Simulation summary

We ran PET-OMat-S (machine-learned potential) on trigonal Ag2Al7 (P-31m, trigonal) and found that its Hill shear modulus is 22.91 GPa, its Young's modulus (Voigt–Reuss–Hill average) is 62.68 GPa, its C11 is 110.0 GPa, its C12 is 57.34 GPa, its C13 is 69.44 GPa and its C33 is 100.8 GPa.
Experimentally, unstrained Pt3In (Pm-3m) has a volume of 15.86 Å³/atom (diffraction). We ran PBEsol on L12 Pt3In (ε_[001] = +3.6%, uniaxial) and found that its V/N is 16.1 Å3/atom.
When orthorhombic zinc metastannate (ZnSnO3) (Amm2, orthorhombic) is calculated with r2SCAN, the V/N is 16.7 Å3/atom.
When monoclinic MgCd2BeTe4 (Pm, monoclinic) is calculated with r2SCAN, the calculated lowest direct band-gap energy E_dir is 1.881 eV.
When NiPtSn2 (P-3m1) (on the lattice of NiPtBi2) is calculated with r2SCAN, the density of states N(E) averaged over approximately EF ± 0.2 eV is 0.473 states/eV per atom and the average Fermi velocity is 8.081 10⁵ m/s.
We ran MS-B86bl on Sc2GaAl (Fm-3m) and found that its calculated VBM–CBM gap is 0.00 eV.
When monoclinic CdHg2MgS4 (Cm, monoclinic) is calculated with PBEsol, the harmonic mean of the directional hole effective masses is 0.237 m₀.
We ran r2SCAN on BeCd3Te4 (Amm2) (remark: without LO-TO splitting) and found that its maximum zone-center phonon frequency (no LO-TO splitting) is 393 cm^-1.